Calculated properties

Formula & Symmetry & Case & measured & Theory & Remark & Result \\
\hline
W$_2$MoO$_9$ & No. 65 & at 2.5 GPa & - & GGA-PBE & doubtful: the gap is so narrow that the bands may be inverted & hole mass (harmonic mean over directions) 1.883 m_e \\
GeSb2Te4 & I-4m2 & - & GeSb2Te4 (alloy, R-3m): highest zone-centre phonon = 172.5 cm⁻¹ (film, Raman scattering at 633 nm) & PET-MAD-S 1.6 (machine-learned potential) & without LO-TO splitting & top optical phonon 119 cm⁻¹ \\
NaLaZr$_2$O$_6$ & No. 121 & - & - & r²SCAN & - & density 5.391 g/cm³; mean distance to the nearest neighbour 2.182 Å; lattice constant a 5.701 Å; lattice constant c 8.346 Å; mean distance from the Zr site to its 6 nearest neighbours 2.091 Å \\
MnNiS2 & Imma & - & - & LDA & - & energy of formation -0.41 eV per atom \\
orthorhombic perovskite strontium zirconium oxide & No. 62 & - & - & PBE0@PBE & - & computed band gap 6.37 eV \\
HfSn$_3$O$_8$ & No. 10 & +2.4% biaxial strain in the (001) plane, other dimensions held & - & GGA-PBE & - & hole mass (harmonic mean over directions) 1.937 m_e; energy relative to the unstrained cell 17.88 meV/atom; mean in-plane stress, positive in tension 8.866 GPa \\
RuWCN & No. 25 & - & - & MACE-MPA-0 (machine-learned potential) & - & energy of formation 0.14 eV per atom \\
Sn$_2$GeSi$_3$N$_8$ & No. 6 & +0.75% biaxial strain in the (001) plane & - & HSE06@PBE & - & computed band gap 3.25 eV \\
La3Ti2N3O4 & I-4m2 & - & - & PBE0 & - & computed band gap 2.98 eV \\
ordered MoS$_{0.5}$Se$_{1.5}$ & - & 2D sheet, +1.6% uniaxial strain along a shortest lattice vector & - & Stillinger-Weber (force field) & - & energy relative to the unstrained cell 2.379 meV/atom; uniaxial stress, positive in tension 1.535 N/m \\
Sc$_2$GaAlO$_6$ & No. 187 & +1.2% uniaxial strain along [11-20] & - & GGA-PBEsol & - & volume 10.7 Å³ per atom \\
SrCr$_2$Ga$_2$O$_7$ & No. 15 & - & - & PBE+U & - & energy of formation -2.37 eV per atom \\
HfVO$_4$ & No. 113 & - & - & SevenNet-l3i5 (machine-learned potential) & - & bulk modulus 208 GPa \\
SrV$_4$O$_7$ & No. 15 & - & - & PBE+U & - & largest spin moment on one atom 1.950 μB \\
ScYAl$_2$O$_6$ & No. 146 & - & - & SevenNet-0 (machine-learned potential) & - & volume 10.3 Å³ per atom \\
molybdenum mononitride (MoN) & No. 139 & - & MoN (phase not stated): formation enthalpy = -0.369 eV/atom & PET-MAD-S 1.6 (machine-learned potential) & doubtful: it includes the strain energy of another functional's geometry & energy of formation -0.25 eV per atom \\